Computed values

compound; space group; case; functional; remark; net magnetization [μB per atom]; expt.
AgCuF6; R-3; (11-20) surface, 10.5 Å film; HISS; -; 0.00; -
Mn2ZnC; R3m; (11-20) surface, 7.0 Å film; DFT (PBEsol); -; 0.94; -
CsMnVCl6(11-20) surface; #149; 12.6 Å slab; DFT (PBEsol); -; 0.78; -
Ti6MoCo5(001) surface; #71; 18.8 Å slab; BEEF-vdW; -; 0.10; -
Mn3Rh2Se8; #12; -; DFT (PBEsol); not the ground state; 0.83; -
FrMnBr3; #194; -; LDA+U; not the ground state; 1.00; -
Rb2OsF6(111) surface; #225; 14.9 Å slab; r2SCAN meta-GGA; -; 0.22; -
BaRuIrAs2; -; film with its surfaces parallel to the (100) planes, ca. 8 Å thick, outermost ruthenium exchanged for cobalt; r2SCAN meta-GGA; -; 0.11; -
MoCr3Rh4; I4/mmm; (100) surface, 9.3 Å film; DFT (PBEsol); "not the ground state; doubtful"; 0.28; -
VPt2S3Se3; #8; 2D sheet, thickness 1 layer; DFT-LDA; doubtful: the smearing may have much effect on the result; 0.10; -
copper chromium disulfide(11-20) surface; #160; 3.5 Å slab; AM05; -; 0.75; -
UAsS; #129; -; HISS; -; 0.91; saturation moment per atom = 0.39 μB (4.2 K, spontaneous moment from easy-axis magnetisation)